DFT results

According to PBEsol, AlRuSr2O6 (Fm-3m) ((001) plane strained biaxially by +0.5%) (remark: not the ground state) has a net magnetic moment μ of 0.25 μB per atom.
According to LDA, L12 FeNi3 (uniaxially strained by -2% along [110]) has a net magnetic moment μ of 1.14 μB per atom. When unstrained FeNi3 (Pm-3m) is measured, the saturation moment per atom is 1.183 μB (magnetic induction).
According to r2SCAN+rVV10, CoNiO2 (R-3m) (at the lattice parameters of PtCoO2) has a net magnetic moment μ of 0.25 μB per atom.
According to LDA, ordered MnAlSi0.75Ge0.25 (I4mm) has a net magnetic moment μ of 0.59 μB per atom.
According to HSE06, PdPtNi8 (P4/m) (remark: doubtful: it relaxed to a cell whose proportions differ from the given one's by over 8%) has a net magnetic moment μ of 0.74 μB per atom.
According to LDA, CrAu3 (Pm-3m) has a net magnetic moment μ of 1.11 μB per atom.
At the rMS-RPBEl level, Ga4Mn (Im-3m) ((111) plane strained biaxially by +1%) shows a net magnetic moment μ of 0.00 μB per atom.
At the HSE06+SOC level, GdB6 (gadolinium hexaboride) (Pm-3m) shows a net magnetic moment μ of 1.03 μB per atom.
At the TM level, Al3CoIr2Ti3 (P-62m) shows a net magnetic moment μ of 0.04 μB per atom.
At the HSE06 level, BiFe2SbO8 (Immm) (uniaxially strained by +1.6% along [100]) shows a net magnetic moment μ of 0.00 μB per atom.
At the PBEsol level, PtMnCl6 (R-3) shows a net magnetic moment μ of 0.00 μB per atom.
According to r2SCAN+rVV10, MnCd2S3 (P63mc) ((11-20) plane strained biaxially by +3%) (remark: not the ground state) has a net magnetic moment μ of 0.83 μB per atom.
According to AM05, MnGa2O4 (manganese gallium oxide) (I-4) has a net magnetic moment μ of 0.71 μB per atom.
At the PBEsol level, MgFeF6 (R-3) (+1.6% biaxial strain in the (0001) plane) (remark: doubtful: two programs disagree under PBEsol) shows a net magnetic moment μ of 0.50 μB per atom.
At the PBEsol level, NiCrSe2 (P-31m) (at the lattice parameters of TiCrSe2) shows a net magnetic moment μ of 0.76 μB per atom.
According to RS-DDH, Ga3GdO6 (R3) (uniaxially strained by +2.4% along [0001]) has a net magnetic moment μ of 0.70 μB per atom.